Simulation summary

Calculations on monoclinic cesium thallium bromide (Cs4TlBr5) [C2/m, #12] with HSE06 yield a calculated Eg of 4.85 eV. With r²SCAN+U, we obtain for tetragonal sodium molybdenum fluoride (Na2MoF6) [P42/mnm, #136] a calculated Eg of 1.90 eV. Calculations on orthorhombic magnesium orthotitanate [Pnma, #62] with HSE06 yield a calculated Eg of 6.25 eV. With r²SCANh, we obtain for germanium-II a calculated Eg of 0.00 eV. With r2SCAN, we obtain for brownmillerite-type Ca2Cr2O5 a calculated Eg of 0.65 eV. With PBE, we obtain for antiperovskite Ca3PN [Pnma, #62] a calculated Eg of 1.27 eV. Calculations on tetragonal silver permanganate [I-42m, #121] with HSE06 yield a calculated Eg of 0.97 eV. Calculations on tetragonal scandium zirconium tantalum oxide (ScZr2TaO8) [I-42m, #121] with HSE06 yield a calculated Eg of 5.56 eV. Calculations on rhombohedral cesium lutetium telluride (CsLuTe2) [R-3m, #166] with DD-r²SCANH with spin-orbit coupling yield a calculated Eg of 2.05 eV. Calculations on cubic CaMgPb intermetallic [F-43m, #216] with HSE06 yield a calculated Eg of 0.90 eV. Calculations on orthorhombic strontium niobium oxynitride [I212121, #24] with r²SCANh yield a calculated Eg of 1.41 eV. Measurements on SrNbO2N (alloy, I4/mcm) find a band gap of 1.9 eV (optical absorption edge). Calculations on orthorhombic thallium mercury sulfide (Tl2HgS2) [Cmce, #64] with HSE06 yield a calculated Eg of 1.76 eV. With HSE06, we obtain for monoclinic scandium rhodium sulfide (ScRhS3) [C2/m, #12] a calculated Eg of 2.06 eV. Calculations on Rb2AlS2I [Ama2] with an optimally tuned hybrid with spin-orbit coupling yield a calculated Eg of 6.31 eV. With HSE06, we obtain for orthorhombic potassium bismuth titanium oxide (KBiTi2O6) [Pmm2, #25] a calculated Eg of 4.34 eV. As measured, K0.5Bi0.5TiO3 (alloy, P4mm) has an optical gap of 3.01 eV (ceramic, direct, (αhν)^2 plot, UV-visible Tauc plot). With HSE06, we obtain for orthorhombic thorium ruthenium selenide (ThRuSe3) [Pnma, #62] a calculated Eg of 1.43 eV. Calculations on rutile SnO2 [P42/mnm] with r2SCAN yield a calculated Eg of 1.77 eV. Experimentally, SnO2 (P42/mnm) has a band gap of 3.5 eV (approximate). With r2SCAN, we obtain for lepidocrocite (iron(III) oxide-hydroxide) [Cmc21, #36] a calculated Eg of 1.47 eV. With HSE06, we obtain for hexagonal LiGeP [P63mc, #186] a calculated Eg of 0.66 eV. Calculations on TlBa2SbTe4 [C2/m] with HSE06 yield a calculated Eg of 1.22 eV. With r2SCAN, we obtain for orthorhombic lead gold fluoride (PbAuF3) [Pnma, #62] a calculated Eg of 3.20 eV. With DD-RSH-CAM, we obtain for MgAl2TiO6 [R3] a calculated Eg of 7.08 eV. Calculations on W2OsB2 [P4/mbm] with r2SCAN yield a calculated Eg of 0.00 eV. Calculations on monoclinic Pb3(CO3)2F2 [C2, #5] with HSE06 yield a calculated Eg of 5.00 eV. With HSEsol, we obtain for orthorhombic caesium cadmium bromide [Pnma, #62] a calculated Eg of 4.21 eV. Experiment gives CsCdBr3 (P63/mmc) an optical gap of 4.1 eV (experimental value quoted from earlier work). Calculations on orthorhombic lanthanum platinum silicide (LaPt2Si) [Amm2, #38] with r2SCAN yield a calculated Eg of 0.00 eV. With HSE06, we obtain for triclinic RbCdGeAs2 [P-1, #2] a calculated Eg of 1.35 eV. With HSE06, we obtain for tetragonal titanium tungsten cobalt germanide (TiWCo2Ge2) [I-42d, #122] a calculated Eg of 1.60 eV. Calculations on orthorhombic rubidium perchlorate [Pnma, #62] with DD-r²SCANH with spin-orbit coupling yield a calculated Eg of 11.07 eV. Calculations on orthorhombic bromine monofluoride [Cmc21, #36] with r²SCAN+rVV10 yield a calculated Eg of 1.35 eV. With HSE06, we obtain for tetragonal silicon ditelluride [P42/nmc, #137] a calculated Eg of 0.70 eV. Calculations on alpha-lithium metaaluminate [R-3m, #166] with PBE yield a calculated Eg of 6.17 eV.